Computed values

r2SCAN predicts that Ag₄Pb [#12] (remark: doubtful: the cells may differ in a second way, such as a distortion that only some of them made, so their differences needn't come from the stated change) has a mean atomic volume of 19.6 Å3/atom. HSE06 predicts that orthopyroxene MgGeO₃ (-2.25% biaxial strain parallel to (001), zero out-of-plane strain) has a calculated lowest direct band-gap energy E_dir of 5.232 eV, an orientationally averaged effective hole mass (harmonic average) of 6.278 mₑ, an E_strain of 10.64 meV atom⁻¹ and an average in-plane stress (tensile positive) of -7.076 GPa. As measured, unstrained MgGeO3 (Pbca) has an optical gap of 5.68 eV (polycrystal, 295 K, diffuse reflectance). r2SCAN gives Pb₂SnCd₂Se₅ [#107] a ΔH_f of -0.58 eV atom⁻¹. r2SCAN predicts that Pb₃Be₂S₅ [#12] has a calculated lowest direct band-gap energy E_dir of 1.206 eV. r2SCAN predicts that Pb₄SnS₂Se₃ [#166] (-1% (0001) biaxial strain) has a mean atomic volume of 27.6 Å3/atom. HISS predicts that NiAgPd₂In₂ [#156] (+2% (11-20) biaxial strain) has a calculated band-gap energy of 0.00 eV. LDA predicts that double perovskite Sr₂CuWO₆ has a density of electronic states g(E) within roughly 0.2 eV on either side of the Fermi level of 0.304 states/eV per atom. LDA gives Co₅Pt₄Ni [#47] a bulk elastic modulus of 272 GPa. HSE06 gives Zn3S2Se [P-4m2] an electron band mass of 0.17 mₑ. PBEsol predicts that HgPb₂SnTe₄ [#10] has a ΔH_f of -0.25 eV atom⁻¹. PBEsol+SOC predicts that MnFe [P4/nmm] has a density of electronic states g(E) within roughly 0.2 eV on either side of the Fermi level of 1.319 states/eV per atom, a largest single-site spin moment (m_max) of 2.128 μB and a maximum absolute site-resolved orbital moment m_orb of 0.044 μB. r2SCAN predicts that Sc₃FeS₆ [#148] has a ΔH_f of -1.70 eV atom⁻¹. PBEsol gives SrCuSe2 [Cmcm] (-2.4% biaxial strain in the (001) plane) a mean atomic volume of 24.5 Å3/atom. r2SCAN predicts that HfCoSi [#62] (+2% (010) biaxial strain) has an a of 6.488 Å, a lattice parameter b of 3.746 Å, a cell parameter along the c axis of 7.157 Å, a ρ_calc of 10.14 g/cc, an avg. NN distance r_NN of 2.441 Å and a shortest bond length from Co to its first coordination sphere of 2.309 Å. r2SCAN predicts that CoPt₆Ni₅ [#65] has a density of electronic states g(E) within roughly 0.4 eV on either side of the Fermi level of 0.987 states/eV per atom, a spin polarization P close to the Fermi level of -59.73 % and a largest single-site spin moment (m_max) of 2.220 μB. OFR2 gives cubic perovskite SrTiO₃ an electron band mass of 0.57 mₑ. As measured, it has an electron mass of 1.5 mₑ (a cyclotron mass, at a low temperature, by quantum oscillations, on electron-doped single crystals). vdW-DF3-opt2 gives Sc₂NiCu₂ [#139] a density of electronic states g(E) within roughly 0.2 eV on either side of the Fermi level of 0.510 states/eV per atom. r2SCAN+D3(BJ) predicts that VMo₃S₇Te [#156] (using the TaMo₃S₇Te cell parameters) has a magnetic moment per atom of 0.08 μB per atom. LAK gives ThTlCuSe₃ [#63] (remark: doubtful: it includes the strain energy of another functional's geometry) a ΔH_f of -1.27 eV atom⁻¹. HSE06 predicts that TaNb₂MoCo₈ [#156] (at 5 gigapascals) (remark: doubtful) has a magnetic moment per atom of 1.57 μB per atom. MACE-MPA-0 (machine-learned potential) gives V3Mn4Ge [R-3m] an arithmetic mean of the Voigt and Reuss shear moduli of 110.2 GPa, a VRH-averaged elastic modulus E of 286.4 GPa, a second-order elastic constant C11 of 376.6 GPa, a second-order elastic constant C12 of 166.3 GPa, a second-order elastic constant C13 of 171.7 GPa and a second-order elastic constant C33 of 369.8 GPa. r2SCAN gives CoPd3Pt3 [R3m] a ρ_calc of 15.64 g/cc, an avg. NN distance r_NN of 2.681 Å, an a of 2.737 Å, a cell parameter along the c axis of 47.32 Å and a Pt-site bond length averaged over the 12 nearest neighbours of 2.743 Å. HLE17 predicts that GeH₃Cl [#36] (+1% (001) biaxial strain) has a calculated band-gap energy of 5.98 eV. r2SCAN gives SrPbTeO6 [P312] an elastic Debye temperature θ_D of 344.2 K. r2SCAN gives PtZn8 [I4/mmm] (+1% biaxial strain in the (001) plane) a lattice strain Δd/d_0 of the (001) planes of -1.365 %. PBEsol+SOC predicts that PrNi₅ [#191] (+2.4% (0001) biaxial strain) (remark: doubtful: the cells may differ in a second way, such as a distortion that only some of them made, so their differences needn't come from the stated change) has a density of electronic states g(E) within roughly 0.2 eV on either side of the Fermi level of 2.403 states/eV per atom. rev-vdW-DF2 predicts that Na₆Bi₂SC₄O₁₆ [#203] (remark: doubtful: it includes the strain energy of another functional's geometry) has a ΔH_f of -1.64 eV atom⁻¹. r2SCAN+D3(BJ) gives C16H11BrO [P21/c] (at 1.5 GPa) a calculated lowest direct band-gap energy E_dir of 1.915 eV. SCAN predicts that Sb₂Te₃ [#166] (using the Pt₂Te₃ cell parameters) (remark: doubtful) has a density of electronic states g(E) within roughly 0.2 eV on either side of the Fermi level of 0.374 states/eV per atom. HSE06 predicts that BaRuPtO₆ [#163] has a magnetic moment per atom of 0.22 μB per atom. r2SCAN predicts that Ni6ZnPb [P-6m2] has a density of electronic states g(E) within roughly 0.2 eV on either side of the Fermi level of 0.884 states/eV per atom, a spin polarization P close to the Fermi level of -60.39 % and a largest single-site spin moment (m_max) of 0.324 μB. LDA gives Zr₄IrZn₃ [#47] (remark: doubtful: it includes the strain energy of another functional's geometry) a ΔH_f of -0.45 eV atom⁻¹.